Formula & Space group & System & Theory & Remark & Result & expt. \\
\hline
PtNi$_{5}$ & Pmmm & - & PET-OMat-S (machine-learned potential) & - & volume per atom 11.7 Å3/atom & - \\
In$_{7}$N$_{2}$P$_{3}$As$_{2}$ & Imm2 & - & GFN1-xTB (tight binding) & - & volume per atom 23.7 Å3/atom & - \\
Zr$_{3}$Ti$_{4}$N$_{7}$ & C2/m & - & r2SCAN+SOC & doubtful: it includes the strain energy of another functional's geometry & E$_{form}$ -1.88 eV/atom & - \\
Fe$_{6}$PtNi & P4/mmm & under biaxial strain of +1% in the (001) plane & optB88-vdW & - & net magnetic moment μ 2.12 μ_B/atom & - \\
ordered ZrW$_{0.5}$Mo$_{0.5}$S$_{4}$ & P3m1 & uniaxial [1$\bar{1}$00] strain of +1.5% & DFT (LDA) & - & theoretical band gap E$_{g}$ 0.00 eV & - \\
3C-silicon carbide & - & +2% uniaxial deformation along [001], cell otherwise fixed & GFN1-xTB (tight binding) & without LO-TO splitting & highest-frequency Γ mode without LO–TO splitting 667 1/cm & unstrained SiC (3C (zinc blende), F-43m): highest zone-centre phonon = 797.5 cm⁻¹ (292 K, FTIR reflectance) \\
ordered TiS$_{1.5}$Se$_{0.5}$ & P3m1 & - & GFN1-xTB (tight binding) & doubtful: it relaxed to a cell whose proportions differ from the given one's by over 8% & bulk modulus B 47 GPa & - \\
magnesium orthosilicate & P$\bar{3}$m1 & - & r2SCAN+D3(BJ) & - & volume per atom 10.3 Å3/atom & Mg2SiO4 (Pnma): volume = 10.34 Å³/atom (diffraction) \\
ordered AlTe$_{0.25}$Se$_{0.5}$S$_{0.25}$ & P3m1 & - & PBE+D3(BJ) & - & ρ 3.513 g/cm³; average nearest-neighbor distance ⟨d$_{NN}$⟩ 2.472 Å; cell parameter a 3.771 Å; unit cell dimension c 16.34 Å; ⟨d$_{NN}$⟩ (Al site, 4-fold coordination) 2.498 Å & - \\
Sc$_{5}$InN$_{6}$ & P2/m & uniaxial [010] strain of -1% & DFT-PBE & - & hole eff. mass (directional harmonic avg.) 0.409 m₀; strain energy per atom 1.322 meV per atom; uniaxial stress σ (positive in tension) -3.653 GPa & - \\
Sn2SSe & Pmmn & - & MACE-MPA-0 (machine-learned potential) & - & lowest ω$_{opt}$(Γ) (< 0 if imaginary) -80.66 1/cm & - \\
ScNbN$_{2}$I$_{2}$ & P$\bar{6}$m2 & uniaxial [0001] strain of -1% & PBE+D3(BJ) & - & volume per atom 19.2 Å3/atom & - \\